CaMg2Bi2 (P-3m1), -4.5% uniaxial strain along [11-20] / GW (G0W0 from PBEsol) / theoretical band-gap energy: 1.02 eV
Bi4Sb2Te5Se (P3m1), +3% biaxial strain in the (0001) plane / PBE+D3(BJ) / energy difference ΔE with respect to the unstrained lattice: 11.65 meV/atom / average in-plane stress (σxx + σyy)/2 (tensile > 0): 1.899 GPa
HfZrS4 (P-3m1), -1.5% uniaxial strain along [1-100] / PBE+D3(BJ) / theoretical band-gap energy: 0.65 eV
YHg (Pm-3m), +2% biaxial strain in the (001) plane / LDA / volume per atom: 24.1 Å³ per atom [expt.: unstrained YHg (Pm-3m): volume = 24.96 Å³/atom (diffraction)]